1. Hg2Mg3SeTe4 (#160), ε_biax = +1% in the (0001) plane: MACE-MPA-0+D3(BJ) (machine-learned potential) volume 33 Å³ per atom
2. Hg4CdSe5 (#82): DFT-PBEsol volume 29 Å³ per atom
3. C14H14NiO16 (#2): r²SCAN+rVV10 volume 9 Å³ per atom [observed: volume 9.54 Å³/atom (150 K, diffraction)]
4. AuVTi2 (#123): DFT-HSE06 volume 16 Å³ per atom